BaMn2Bi2 [I4/mmm, no. 139] by optB88-vdW → cell volume per atom 28.6 Å³ per atom
spinel magnesium orthosilicate, ε_biax = +1% in the (110) plane by GGA-PBEsol → cell volume per atom 9.6 Å³ per atom [experiment: unstrained Mg2SiO4 (Fd-3m): volume 9.36 Å³/atom (diffraction)]
MgMoN2 [P6_3/mmc, no. 194], [11-20] axis strained uniaxially by -0.8% by r2SCAN meta-GGA → cell volume per atom 9.6 Å³ per atom [experiment: unstrained MgMoN2 (P63/mmc): volume 9.68 Å³/atom (298 K, diffraction)]
CuB2O4 [C2/c] by PET-OMat-S (machine-learned potential) (remark: not the ground state) → cell volume per atom 8.3 Å³ per atom [experiment: CuB2O4 (I-42d): volume 8.90 Å³/atom (diffraction)]
rhombohedral Sb [R-3m], -3% biaxial strain in the (10-10) plane by HSE12s → cell volume per atom 30.0 Å³ per atom [experiment: unstrained Sb (R-3m): volume 30.14 Å³/atom (diffraction)]
open-framework silicon (Si24), ε_biax = +1% in the (010) plane by DFT-LDA → cell volume per atom 21.5 Å³ per atom [experiment: unstrained Si (Fd-3m): volume 20.02 Å³/atom (diffraction)]
Mg6Al2N [Fm-3m, no. 225] by MS0 → cell volume per atom 18.1 Å³ per atom
In3Al2P2As3 [Imm2, no. 44] by HSE06 hybrid DFT → cell volume per atom 25.0 Å³ per atom
Sr2Au2ZnSi5 [Amm2] by vdW-DF → cell volume per atom 21.5 Å³ per atom
ordered In0.6Al0.4As [R3m, no. 160] by MACE-MPA-0 (machine-learned potential) → cell volume per atom 27.0 Å³ per atom
potassium tantalate [R-3, no. 148] by TM → cell volume per atom 15.2 Å³ per atom [experiment: KTaO3 (Pm-3m): volume 12.69 Å³/atom (298 K, diffraction)]
Ga2In4N3As3 [Pmm2, no. 25] by GGA-PBEsol → cell volume per atom 19.5 Å³ per atom
Al2BiSbO8 [Immm, no. 71] by r2SCAN meta-GGA → cell volume per atom 10.7 Å³ per atom
ordered TaAs0.5P0.5 [Pmc2_1, no. 26] by r2SCAN+SOC → cell volume per atom 17.0 Å³ per atom
Ti2InB6 [R-3m, no. 166] by GGA-PBEsol → cell volume per atom 9.2 Å³ per atom
CaNi2Ga [R-3m] by r2SCAN meta-GGA → cell volume per atom 17.8 Å³ per atom